BaNiF6, (11-20) film, about 11 Å thick, with Br for the outermost F / optB88-vdW / E_vac − E_F 4.77 eV
(1 0 1) Cu₂La₂CaO₆ surface (I4/mmm, No. 139), 11.1 Å film / r2SCAN / density of states N(E) averaged over approximately E_F ± 0.2 eV 0.249 states/eV per atom
Al₄VO₇ (Cmcm, No. 63), Ti_V defect, 1 in 4 / r2SCAN / substitution energy -0.43 eV
Ru₅TiSi₄ (P4/mmm, No. 123) / r2SCAN / density of states N(E) averaged over approximately E_F ± 0.4 eV 0.230 states/eV per atom
(1 1 0) wolframite-type MoMgO₄ surface (P2/c, No. 13), 3.6 Å film / HSE06 / calculated lowest direct bandgap 5.268 eV; vs lab value: bulk MoMgO4 (C2/m): band gap 4.97 eV (single crystal, optical absorption edge)
(0 1 0) Rb₂P₂MnS₆ surface (P2₁/c, No. 14), 6.1 Å film / LDA / electron affinity (EA) 2.91 eV
In₄CuIr (Fmmm, No. 69), Ag_Cu defect, 1 in 4 / r2SCAN (remark: doubtful: it includes the strain energy of another functional's geometry) / substitution energy 0.01 eV
AlScO₃ perovskite / WC / calculated lowest direct bandgap 4.855 eV
(1 1 0) InTl₄Br₅ surface (I4/m, No. 87), 22.0 Å film / HISS+SOC / calculated VBM–CBM gap 2.67 eV
MgCs₂I₄ (I4/mmm, No. 139) / MS2 / reciprocal of the direction-averaged inverse hole effective mass 1.286 m₀
Al₆Ni₃Co₂Ru (I4mm, No. 107), neutral Co_Ni defect (site 3 of 3), 24-atom cell, from the pure elements / PBEsol / formation enthalpy 0.11 eV
Pd₉Mn₂Zr (P4/mmm, No. 123), Zn_Pd defect (site 4 of 4), 1 in 18 / r2SCAN (remark: doubtful: it includes the strain energy of another functional's geometry) / substitution energy -0.41 eV
Au₄BaAs₂, (100) slab, about 12 Å thick (on the ordered crystal's own axes) / r2SCAN / E_vac − E_F 3.71 eV
Pt2Cu, (0001) film, about 13 Å thick, with Ni for the outermost Pt / PBEsol / spin polarisation in the vicinity of the Fermi level -63.45 % / largest on-site spin moment 0.664 μ_B
(1 0 1) Rh₂Cr surface (I4/mmm, No. 139), 12.9 Å film / vdW-DF-C09 (remark: doubtful: it includes the strain energy of another functional's geometry) / surface energy per unit area 3.17 J m-2
SrZn3Ga2 (P6/mmm) / optPBE-vdW / density of states N(E) averaged over approximately E_F ± 0.4 eV 0.341 states/eV per atom